{"formula": "Ba2Pt3Si5", "sg": "Ibam", "xc": "PBE", "volume [Å³/atom]": 20}
{"formula": "Co2Ta3SiB2", "sg": "Cmcm, no. 63", "xc": "PBE", "volume [Å³/atom]": 12}
{"formula": "NaTi2Cl6", "sg": "R3", "xc": "r²SCAN+U+rVV10", "volume [Å³/atom]": 23}
{"formula": "RbOH", "sg": "Cmc21", "xc": "PBE", "volume [Å³/atom]": 17}
{"formula": "SnAgTe2", "sg": "R-3m, no. 166", "xc": "r2SCAN", "volume [Å³/atom]": 28}
{"formula": "Mn2CuCsS3", "sg": "Fmmm, no. 69", "xc": "PBE", "volume [Å³/atom]": 25}
{"formula": "Ir4Mg2CaGe2", "sg": "I4/mmm, no. 139", "xc": "r2SCAN", "volume [Å³/atom]": 17}
{"formula": "Cd3K7Rb3O8", "sg": "Cm, no. 8", "xc": "PBEsol", "volume [Å³/atom]": 20}
{"formula": "Pb2Pt3Se2", "sg": "R-3m, no. 166", "xc": "r2SCAN", "volume [Å³/atom]": 23}
{"formula": "WMnNdO6", "sg": "P2_1, no. 4", "xc": "r²SCAN+U", "volume [Å³/atom]": 13}
{"formula": "EuB2O3F2", "sg": "P31m, no. 157", "xc": "r²SCAN+rVV10", "volume [Å³/atom]": 10}
{"formula": "O3-ScNaO2", "xc": "r2SCAN", "volume [Å³/atom]": 12, "lab value": "volume 11.77 Å³/atom (diffraction)"}
{"formula": "ZrCuLaBa2O7", "sg": "I4mm, no. 107", "xc": "r2SCAN", "volume [Å³/atom]": 15}
{"formula": "NaGeB3", "sg": "Cmcm, no. 63", "xc": "r2SCAN", "volume [Å³/atom]": 12}
{"formula": "Mn3O5", "sg": "P-1, no. 2", "xc": "r²SCAN+U", "volume [Å³/atom]": 11}
{"formula": "GdCsSiO4", "sg": "I-4, no. 82", "xc": "r2SCAN", "volume [Å³/atom]": 23}
{"formula": "In3Sr5", "sg": "I4/mcm, no. 140", "xc": "PBE", "volume [Å³/atom]": 40, "lab value": "volume 39.25 Å³/atom (diffraction)"}
{"formula": "GeTa2Te4", "sg": "P2/m, no. 10", "xc": "r²SCAN+rVV10", "volume [Å³/atom]": 26}
{"formula": "CrW4Si2B", "sg": "I4/mcm, no. 140", "xc": "r2SCAN", "volume [Å³/atom]": 13}
{"formula": "CoFeF6", "sg": "P2/c", "xc": "r²SCAN+U", "volume [Å³/atom]": 12}
{"formula": "Lu2Bi2O5Se", "sg": "I-4m2", "xc": "HSE06+D3", "volume [Å³/atom]": 16}
{"formula": "SnZn3O2N2", "sg": "Pm, no. 6", "xc": "r2SCAN", "volume [Å³/atom]": 13}
{"formula": "GaLiP2S6", "sg": "P-31c, no. 163", "xc": "r²SCAN+rVV10", "volume [Å³/atom]": 20}
{"formula": "FeBaTeO6", "sg": "C2, no. 5", "xc": "r²SCAN+U", "volume [Å³/atom]": 15}